{"formula": "CdMnTe2", "sg": "P3m1", "case": "under an applied pressure of 1.5 GPa", "xc": "SCAN", "maximum spin magnetic moment on a single atom [μB]": 4.393}
{"formula": "Co4OF6", "sg": "Ccce", "xc": "PBE+U", "maximum spin magnetic moment on a single atom [μB]": 2.770}
{"formula": "CoZnVGe2", "sg": "Pmma", "xc": "PBE", "maximum spin magnetic moment on a single atom [μB]": 0.000}
{"formula": "La2FeAlO6", "sg": "R-3", "case": "(0001) biaxial strain, ε = -1.6%", "xc": "PBE", "maximum spin magnetic moment on a single atom [μB]": 3.954}
{"formula": "Hf5CoSn3", "sg": "P63/mcm", "xc": "PBE", "maximum spin magnetic moment on a single atom [μB]": 0.000}
{"formula": "MgCrVO5", "sg": "C2/c", "xc": "r2SCAN", "maximum spin magnetic moment on a single atom [μB]": 1.850}
{"formula": "Hf3VO8", "sg": "Pmm2", "xc": "WC", "maximum spin magnetic moment on a single atom [μB]": 1.029}
{"formula": "orthorhombic perovskite LaCrO3", "case": "lattice fixed to that of YCrO3", "xc": "PBE0", "maximum spin magnetic moment on a single atom [μB]": 2.358, "experiment": "unstrained LaCrO3 (Pnma): ordered moment = 2.45 μB (for Cr, 4.2 K)"}
{"formula": "KFeSe2", "sg": "C2/c", "case": "(001) biaxial strain, ε = +2%", "xc": "LDA", "maximum spin magnetic moment on a single atom [μB]": 2.876, "experiment": "unstrained KFeSe2 (C2/c): ordered moment = 3 μB (powder, for Fe, neutron diffraction)"}
{"formula": "V6Ir7Ga8Al8", "sg": "I4mm", "xc": "PBE", "maximum spin magnetic moment on a single atom [μB]": 1.880}
{"formula": "GdZnPO", "sg": "R-3m", "case": "+1% uniaxial strain along [1-100]", "xc": "PBE", "maximum spin magnetic moment on a single atom [μB]": 6.877}
{"formula": "HfMoN2F2", "sg": "P-4m2", "case": "on the lattice of HfZrN2F2", "xc": "PBE", "maximum spin magnetic moment on a single atom [μB]": 1.491}
{"formula": "MnGeO3", "sg": "R3c", "case": "at 5 GPa", "xc": "mBJ", "remark": "not the ground state", "maximum spin magnetic moment on a single atom [μB]": 4.535, "experiment": "MnGeO3 (orthorhombic, Pbca) at ambient pressure: ordered moment = 4.37 μB (for Mn, 1.1 K, Mn I site)"}
{"formula": "Sr4MoVO8", "sg": "Cmmm", "xc": "PBE+U", "maximum spin magnetic moment on a single atom [μB]": 1.750}
{"formula": "Cs4LiFeBr8", "sg": "P4/mmm", "case": "(001) biaxial strain, ε = +3%", "xc": "PBEsol", "maximum spin magnetic moment on a single atom [μB]": 2.552, "strain energy per atom [meV/atom]": 2.785, "mean biaxial stress (tension positive) [GPa]": 0.371}
{"formula": "HfWTi2O8", "sg": "P-4m2", "case": "(110) biaxial strain, ε = +2%", "xc": "PBEsol", "maximum spin magnetic moment on a single atom [μB]": 0.498}
{"formula": "Eu2InAl3", "sg": "R-3m", "xc": "PBEsol", "maximum spin magnetic moment on a single atom [μB]": 6.543}
{"formula": "MgNi3O4", "sg": "R-3m", "case": "+2.4% biaxial strain in the (11-20) plane", "xc": "WC", "maximum spin magnetic moment on a single atom [μB]": 1.301}
{"formula": "Ti6Co16SiAs6", "sg": "Fm-3m", "xc": "PBE", "maximum spin magnetic moment on a single atom [μB]": 0.000}
{"formula": "BaPbCrNbO6", "sg": "F-43m", "xc": "PBEsol", "maximum spin magnetic moment on a single atom [μB]": 2.530}
{"formula": "Tl4V2O7", "sg": "P-3m1", "xc": "PBE+U", "maximum spin magnetic moment on a single atom [μB]": 0.000}
{"formula": "InNiZrF7", "sg": "Cmcm", "xc": "r2SCAN", "maximum spin magnetic moment on a single atom [μB]": 1.790}
{"formula": "NiHfO3", "sg": "R-3", "xc": "AM05", "maximum spin magnetic moment on a single atom [μB]": 1.551}
{"formula": "CdCuBr4", "case": "free-standing 2D crystal", "xc": "HSE06", "maximum spin magnetic moment on a single atom [μB]": 0.605}
{"formula": "thiospinel CuV2S4", "xc": "HSE03", "maximum spin magnetic moment on a single atom [μB]": 1.585}
{"formula": "Mn2ZrPbO6", "sg": "R3", "case": "lattice fixed to that of Mn2ZrSnO6", "xc": "PBEsol", "maximum spin magnetic moment on a single atom [μB]": 4.173}
{"formula": "LiPbCoF6", "sg": "P321", "xc": "PBE+U", "maximum spin magnetic moment on a single atom [μB]": 3.260}
{"formula": "CuFeS2O8", "sg": "C2/m", "xc": "PBEsol", "maximum spin magnetic moment on a single atom [μB]": 3.849}
{"formula": "BiFe3O6", "sg": "Cmcm", "xc": "r2SCAN", "maximum spin magnetic moment on a single atom [μB]": 3.950}
{"formula": "P2FeGaO6", "sg": "R3m", "xc": "PBE+U", "maximum spin magnetic moment on a single atom [μB]": 4.167}
{"formula": "InCr3Ga2O9", "sg": "Cmcm", "xc": "r2SCAN", "maximum spin magnetic moment on a single atom [μB]": 2.890}
{"formula": "Ba2MgFe4Sn4", "sg": "Cmcm", "xc": "PBE", "maximum spin magnetic moment on a single atom [μB]": 2.440}